DFT results

- copper cobalt tin sulphide (I-42m): r²SCAN volume 19.4 Å³/atom; vs experiment: volume = 19.63 Å³/atom (diffraction)
- Pt8Au (Immm): r2SCAN+rVV10 volume 15.3 Å³/atom
- ScHf (P-6m2): r²SCAN volume 23.1 Å³/atom
- scheelite zirconium orthogermanate: r²SCAN volume 10.5 Å³/atom; vs experiment: volume = 10.41 Å³/atom (diffraction)
- Sc2RhIn (Fm-3m): r²SCAN volume 19.4 Å³/atom
- Li2MoO4 (R-3): r²SCAN volume 13.4 Å³/atom; vs experiment: volume = 13.49 Å³/atom (150 K, diffraction)
- KPb (I41/acd): r²SCAN volume 40.1 Å³/atom; vs experiment: volume = 39.21 Å³/atom (diffraction)
- Mn2In2O7 (Fd-3m): r²SCAN volume 10.4 Å³/atom